Simulation summary

Compound & Symmetry & Case & Functional & Remark & Result & expt. \\
\hline
Hf$_2$ZrTiN$_4$ & C2/m, #12 & - & PBEsol & doubtful: it relaxed to a cell whose proportions differ from the given one's by over 8% & mean density of states in a window of roughly ±0.4 eV centred on E$_F$ 0.365 states/eV per atom & - \\
Ga$_4$SeS$_2$Te$_3$ & Cm, #8 & - & LDA & - & mean density of states in a window of roughly ±0.4 eV centred on E$_F$ 0.284 states/eV per atom & - \\
Mn$_2$CoNiSb$_2$ & R3m, #160 & - & LDA & - & mean density of states in a window of roughly ±0.4 eV centred on E$_F$ 0.428 states/eV per atom; spin polarization near the Fermi level 71.88 %; maximum local spin moment 3.699 Bohr magnetons & - \\
HfZrTiN$_3$ & P3m1, #156 & - & WC & - & mean density of states in a window of roughly ±0.4 eV centred on E$_F$ 0.338 states/eV per atom & - \\
Fe3N & P6322 & - & PBE & - & mean density of states in a window of roughly ±0.4 eV centred on E$_F$ 0.795 states/eV per atom; spin polarization near the Fermi level -42.10 %; maximum local spin moment 2.061 Bohr magnetons & ordered moment = 2 μB (powder, for Fe, SQUID magnetometry) \\
Pb$_2$GaVO$_6$ & P4/mmm, #123 & - & optB86b-vdW & - & mean density of states in a window of roughly ±0.4 eV centred on E$_F$ 0.073 states/eV per atom & - \\
Nb$_4$NiSi & P4/mcc, #124 & Cu-on-Ni substitution, 1 out of 4 & PBEsol & - & mean density of states in a window of roughly ±0.4 eV centred on E$_F$ 0.871 states/eV per atom & - \\
AgAl3 & C2/m & neutral Al vacancy (next to 4 Ag and 8 Al), 36-atom cell & PBE & - & mean density of states in a window of roughly ±0.4 eV centred on E$_F$ 0.380 states/eV per atom & - \\